Calculated properties

HSE06 predicts that ordered Ga0.4Al0.3In0.3P0.4Sb0.6 (#8) has an a of 34.80 Å, a cell parameter along the b axis of 4.235 Å, a c of 7.332 Å, a mass density of 4.803 g/cm^3, a mean NN distance of 2.506 Å and an angle between the a and c axes of the conventional cell of 94.00 °.

HSE06 gives AlCTi2 (#160) (constrained to the Ti2GaC lattice) a theoretical energy gap of 0.0 eV. When unstrained AlCTi2 (MAX phase) is measured, the band gap is 0 eV (metallic, no gap).

PET-OMat-S (machine-learned potential) predicts that Al2GaIn3N5Sb (#8) has a shear modulus (VRH average) of 25.92 GPa, an E_VRH of 68.99 GPa, a νH of 0.331, a polycrystalline longitudinal sound velocity of 4.314 km s⁻¹, a transverse acoustic velocity vT in polycrystalline form of 2.171 km s⁻¹ and a θD from elastic constants of 284.1 K.

TASK gives CrSi2 (#70) a median optical transition energy of 3.017 eV.

mTASK gives Ga4Te2SeS (Pm) (+1% uniaxial strain along [010]) a theoretical direct band gap of 1.405 eV.

r2SCAN predicts that zircon-type HfO4Si has a cell volume per atom of 11 Å³/atom. In the lab, HfO4Si (I41/amd) shows a volume of 10.73 Å³/atom (diffraction).

r2SCAN predicts that FeCo3 (P63/mmc) has an E_form of 0.0 eV/atom.

PBEsol predicts that rocksalt CeN has a theoretical energy gap of 0.0 eV. In experiments on it, the band gap is 0 eV (a metal, no gap).

PET-OMat-S (machine-learned potential) predicts that K2PdS2 (Cmc21) has a cell volume per atom of 26 Å³/atom.

PET-OMat-S (machine-learned potential) gives Nb2NiRu5 (#47) a lowest zone-centre optic mode frequency (negative when imaginary) of 125.3 1/cm.

r2SCAN predicts that Co2Ni4PdPt (#25) has a mean density of states in a window of roughly ±0.2 eV centred on EF of 0.971 states/eV per atom, a spin polarization ratio near the Fermi energy of -71.13 % and a largest single-site spin moment (m_max) of 2.083 μB.

PBEsol gives C3SnTi4 (#166) (constrained to the Ti4C3Bi lattice) a mean density of states in a window of roughly ±0.2 eV centred on EF of 0.438 states/eV per atom.

r2SCAN gives Pd7Al (Fm-3m) an a of 7.779 Å, a mass density of 10.89 g/cm^3 and a mean NN distance of 2.750 Å.

RPA@r2SCAN predicts that AgAlSe2 (#156) has an E_form of -0.7 eV/atom.

HSE06 predicts that Fe2Co5Ni5 (C2/m) has a theoretical energy gap of 0.0 eV.

EAM (force field) gives Co3Pd2Ni (Imma) (remark: doubtful: it relaxed to a cell whose proportions differ from the given one's by over 8%; without LO-TO splitting) a highest phonon wavenumber at q = 0 (without LO–TO splitting) of 273 1/cm.